Simulation summary

LDA gives MoSSe (Cm, #8) a calculated E_gap of 0.68 eV. Experimentally, MoSSe (P3m1) has a band gap of 1.96 eV (film, 1 layer, 13 K, scanning tunnelling spectroscopy).
r²SCAN gives the (001) surface of MgTiO3 (C2/m) (19.1 Å film) a calculated E_gap of 3.29 eV. As measured, bulk MgTiO3 (geikielite, R-3) has a band gap of 3.7 eV.
PBE gives CoAuAl₃ (P3m1, #156) a calculated E_gap of 0.00 eV.
PBEsol gives the (100) ordered Ge₀.₅SiSn₀.₅C surface (I-4m2, #119) (6.9 Å slab) a calculated E_gap of 0.00 eV.
optB88-vdW predicts that epsilon-FeSi (P213) has a calculated E_gap of 0.16 eV. As measured, it has a band gap of 0.06 eV (B20, approximate value).
r2SCAN+D3(BJ) gives a 2D form of SnSSe (P3m1, #156) (3 monolayers) a calculated E_gap of 1.00 eV. In the lab, SnSSe (alloy, P-3m1) shows a band gap of 1.59 eV (nanostructure, diffuse reflectance).
PBEsol predicts that ZnBi (Pbca, #61) has a calculated E_gap of 0.00 eV.
PBE0@PBE gives ordered W₀.₅Mo₀.₅S₂ (Pmma, #51) a calculated E_gap of 2.04 eV. When W0.5Mo0.5S2 (alloy, P63/mmc) is measured, the band gap is 1.4 eV (photoluminescence at ambient conditions).
PBEsol gives Al₅InN₆ (C2/m, #12) a calculated E_gap of 3.30 eV.
HSE06@PBE predicts that a sheet of WSSe (P-3m1) (2 layers) has a calculated E_gap of 1.58 eV. Measurements on WSSe (P3m1) find an optical gap of 1.9 eV (film, 1 layer, 0 K, photoluminescence).
PBE predicts that CoGa₂ (P4/mmm, #123) has a calculated E_gap of 0.00 eV.
HSE06@PBE gives the (11-20) surface of CsNaCl2 (R-3m) (8.9 Å film) a calculated E_gap of 5.69 eV.
PBE predicts that the (110) facet of zinc telluride (ZnTe) (10.9 Å slab) has a calculated E_gap of 1.63 eV. Measurements on bulk ZnTe (F-43m) find a band gap of 2.26 eV.
PBE predicts that the (11-20) facet of greenockite (cadmium sulfide) (4.2 Å slab) has a calculated E_gap of 2.34 eV. As measured, bulk CdS (greenockite, P63mc) has a band gap of 2.4 eV.
LDA predicts that the (110) CsCl-type LiHg surface (11.5 Å slab) has a calculated E_gap of 0.00 eV.
PBE0@PBE gives the (100) facet of stishovite (silica) (P4₂/mnm, #136) (10.6 Å slab) a calculated E_gap of 7.27 eV. Experimentally, bulk SiO2 (P42/mnm) has an optical gap of 8.75 eV (single crystal, 290 K, optical absorption threshold).
HSE06@PBE predicts that the (010) AlGa₂As₃ surface (Cmc2₁, #36) (10.4 Å slab) has a calculated E_gap of 1.91 eV.
r²SCAN predicts that the (110) facet of lithium metasilicate (Li₂SiO₃) (Cmc2₁, #36) (14.0 Å slab) has a calculated E_gap of 4.97 eV.
PBE predicts that the (100) β-InGaO₃ surface (19.1 Å slab) has a calculated E_gap of 1.70 eV. When bulk InGaO3 (β-Ga2O3 type, C2/m) is measured, the band gap is 3.3 eV (approximate).
PBEsol gives a (110) slab of gallium bismuthide (GaBi) (with a thickness of about 13 Å) a calculated E_gap of 0.00 eV.
PBEsol predicts that Sn₂F₃I (Cmcm, #63) has a calculated E_gap of 2.15 eV.
r²SCAN gives a sheet of NbBiCl (P3m1) (1 layer) a calculated E_gap of 0.00 eV.
PBEsol predicts that a 2D form of ScFeCl₆ (R3, #146) (2 monolayers) has a calculated E_gap of 0.71 eV.
PBE predicts that a 2D form of ordered SnMg₀.₅Cd₀.₅O₂ has a calculated E_gap of 1.83 eV.
PBEsol gives yttrium orthoaluminate (YAlO₃) (R-3c, #167) a calculated E_gap of 5.06 eV.
PBE predicts that the (11-20) eta-Hf₃N₂ surface (R-3m, #166) (11.3 Å slab) has a calculated E_gap of 0.00 eV.
PBEsol predicts that cubic cobalt diselenide has a calculated E_gap of 0.00 eV. Measurements on CoSe2 (Pa-3) find a band gap of 0 eV (pyrite, a metal, no gap).
PBE0@PBE predicts that a sheet of P2S3 (P-1) (2 layers) has a calculated E_gap of 3.62 eV.
BLYP gives the (11-20) Li₂BiNbO₆ surface (R-3, #148) (10.5 Å slab) a calculated E_gap of 0.77 eV.
GW (G0W0 from PBE) gives w-BN (P63mc) a calculated E_gap of 6.75 eV. Experiment gives BN (phase not stated) a band gap of 6.4 eV (300 K, indirect).
PW91 gives the (001) surface of rock-salt ZnO (Fm-3m) (10.7 Å film) a calculated E_gap of 0.85 eV. When bulk ZnO (P63mc) is measured, the band gap is 3.37 eV (300 K).
HSE06 predicts that ordered CuGa₀.₅Al₀.₅O₂ (P-3m1, #164) has a calculated E_gap of 2.69 eV. When CuGa0.5Al0.5O2 (alloy, R-3m) is measured, the band gap is 2.84 eV (optical absorption).